First-principles data

vdW-DF-cx run on SrCuO2 (space group Cmcm) finished: volume = 14.3 Å³/atom
DFT-PBEsol run on MgHfNi2 (space group #225) finished: volume = 14.5 Å³/atom
DFT-r2SCAN run on famatinite (Cu3SbS4), -1% axial strain in the [100] direction finished: volume = 19.3 Å³/atom; vs experiment: unstrained Cu3SbS4 (I-42m): volume 19.55 Å³/atom (diffraction)
DFT-r2SCAN run on Nb2TaTiSi2 (space group Immm) finished: volume = 16.2 Å³/atom
PET-OMat-S (machine-learned potential) run on ZnCN2 (space group #122) finished: volume = 13.6 Å³/atom; vs experiment: volume 13.16 Å³/atom (293 K, diffraction)
mBEEF run on Fr5HF4 (space group I4/m) finished: volume = 31.3 Å³/atom
DFT-r2SCAN run on Au2InBS4 (space group #82) finished: volume = 19.8 Å³/atom
DFT-r2SCAN run on VIr (space group #12) finished: volume = 13.6 Å³/atom; vs experiment: VIr (P4/mmm): volume 14.00 Å³/atom (diffraction)
EAM (force field) run on 2H-Ag, (11-20) biaxial strain, ε = +1% finished: volume = 17.3 Å³/atom; vs experiment: unstrained Ag (P63/mmc): volume 17.81 Å³/atom (diffraction)
rSCAN run on Rb2NaP (space group #194) finished: volume = 33.8 Å³/atom
MACE-MPA-0 (machine-learned potential) run on SnTaAsO6 (space group #149) finished: volume = 12.4 Å³/atom
PET-MAD-S 1.6 (machine-learned potential) run on NaBeAs (space group #187) finished: volume = 19.0 Å³/atom; vs experiment: NaBeAs (P63/mmc): volume 18.85 Å³/atom (diffraction)
DFT-HSE06 run on BaIn2Ga2 (space group #139), (110) biaxial strain, ε = +2.4% finished: volume = 27.0 Å³/atom
SG4 run on YAu4Ag2 (space group #139) finished: volume = 18.7 Å³/atom
PET-OMAD-S (machine-learned potential) run on MgHfAg2 (space group #225) finished: volume = 18.2 Å³/atom
DFT-PBEsol run on NaLiH2S2 (space group #5) finished: volume = 18.0 Å³/atom
r²SCAN+D3(BJ) run on HfSe2 (space group #166) finished: volume = 25.8 Å³/atom
WC run on CuO (space group #131), -2.4% axial strain in the [100] direction finished: volume = 10.6 Å³/atom; vs experiment: unstrained CuO (C2/c): volume 10.13 Å³/atom (diffraction)
DFT-PBEsol run on NaTe (space group #2) finished: volume = 34.4 Å³/atom
DFT-r2SCAN run on BaRh2Ga (space group #166) finished: volume = 23.8 Å³/atom
DFT-r2SCAN run on CoNi2In3 (space group P4/mmm) finished: volume = 15.2 Å³/atom
DFT-r2SCAN run on Hf2MnRu (space group #225) finished: volume = 16.3 Å³/atom
DFT-PBEsol run on In2GaBi3 (space group I-4m2) finished: volume = 35.8 Å³/atom
DFT-r2SCAN run on CdHg3Zn2Se6 (space group #8) finished: volume = 27.1 Å³/atom